Calculated properties

Compound	Symmetry	System	Theory	Mean atomic volume [Å3/atom]	measured
B1 RbCl	-	at a pressure of 1 GPa	PET-OMAD-S (machine-learned potential)	33	RbCl (Fm-3m) at ambient pressure: volume = 35.60 Å³/atom (diffraction)
antifluorite Li₂O	-	(001)-plane biaxial strain: +2%	rigid-ion Morse (force field)	8	unstrained Li2O (Fm-3m): volume = 8.26 Å³/atom (diffraction)
SrMg₂N₂	P3̄m1, trigonal	uniaxial strain ε = +1.6% along [112̄0]	DFT-PBEsol	14	-
LuIn₃	Pm3̄m, cubic	-	DFT (LDA)	22	volume = 23.59 Å³/atom (diffraction)